Simulation summary

| compound | symmetry | case | measured | functional | result |
|---|---|---|---|---|---|
| SrHf3Sn5 | P6/mmm, #191 | - | - | r2SCAN | volume per atom 26.8 Å³/atom |
| LiRaF3 | Pm-3m | - | - | HSE06 | net magnetic moment μ 0.00 μ_B/atom |
| potassium pentafluoroaluminate | P4/mmm, #123 | - | - | r²SCAN+rVV10 | shear modulus 20 GPa; E 50 GPa |
| NaLaGeSe4 | P2_1, #4 | - | - | HSE06 | theoretical direct band gap 2.48 eV |
| CaCu2P2 | I4/mmm, #139 | - | - | r2SCAN | theoretical density 4.90 g/cm3; formation energy ΔEcp relative to the most competing phases 20 meV per atom; energy of cohesion 3.98 eV atom⁻¹; density of states at the Fermi energy 0.25 per eV per atom |
| cubic antiperovskite Li3HS | - | - | - | HSE06 | theoretical VBM–CBM gap 5.29 eV |
| In(SH)S | R3m, #160 | - | - | r2SCAN | formation energy per atom -0.49 eV atom⁻¹ |
| Pd3In | P4/mmm, #123 | - | - | LDA | volume per atom 15.2 Å³/atom |
| ordered Hg0.5Cd0.5 | P6/mmm, #191 | wavelength: 633, thickness: 10 | - | r2SCAN | chroma C* 7; solar absorption efficiency of a flat surface 21 %; visible light transmittance of a 10 nm thick film 17 %; width of the energy window where the principal components of Re ε differ in sign 0.23 eV |
| Na2SnTeO6 | R-3, #148 | - | - | HSE06 | theoretical VBM–CBM gap 2.86 eV |
| NaReN2 | P6_3/mmc, #194 | temperature: 300 | - | Boltzmann equation in PET-MAD, on a structure that the potential relaxed and DFT didn't | proportion of lattice thermal conductivity due to interband phonon tunnelling at 300 K (Boltzmann transport, machine-learned interatomic potential) 0.0 %; τ_4ph⁻¹/τ_tot⁻¹ for heat-carrying phonons at T = 300 K (machine-learned potential, Boltzmann equation) 8 %; MFP below which phonons contribute 50% of κ_lat at 300 K (ML potential, BTE) 114.4 nm |
| KGeF3 | R3c, #161 | - | - | PBEsol | theoretical density 3.01 g/cm3 |
| Hg3Ge2O5 | C2 | - | - | r2SCAN | theoretical Kane energy parameter of the lowest vertical band-to-band transition 3.16 eV |
| RbNaZn2P2 | Pmma, #51 | - | - | r²SCAN+rVV10 | theoretical VBM–CBM gap 0.87 eV |
| Li2MoF4 | C2/m | - | - | r²SCAN+U | theoretical density 3.05 g/cm3; formation energy ΔEcp relative to the most competing phases 229 meV per atom |
| Ba2BiGaO6 | Fm-3m, #225 | - | - | r2SCAN | volume per atom 13.9 Å³/atom |
| TiGeSb | P4/nmm, #129 | - | - | r2SCAN | minimum over directions of the r2SCAN phonon-limited resistivity ρ at 300 K 18.94 micro-ohm cm |
| Hf3P2 | P-3m1, #164 | - | - | r2SCAN | net magnetic moment μ 0.00 μ_B/atom |
| ordered K0.5Li0.5F | I-42d, #122 | - | - | r2SCAN | theoretical density 2.53 g/cm3; formation energy ΔEcp relative to the most competing phases 53 meV per atom; energy of cohesion 4.04 eV atom⁻¹ |
| NaAlSnS4 | I-4 | - | - | LDA | theoretical density 2.97 g/cm3 |
| LiMgPtAl | F-43m, #216 | - | - | r2SCAN | 300 K resistivity of 8-nm-wide square nanowires calculated with the r²SCAN functional 17.9 micro-ohm cm |
| Ag2MgTe2 | P-3m1, #164 | - | - | r²SCAN+rVV10 | formation energy per atom -0.42 eV atom⁻¹ |
| RbNa3HF3 | Pm-3m | - | - | r2SCAN | volume per atom 16.5 Å³/atom |
| thallium gallium diselenide | I4/mcm, #140 | - | volume 26.01 Å³/atom (diffraction) | r²SCAN+rVV10 | volume per atom 25.9 Å³/atom |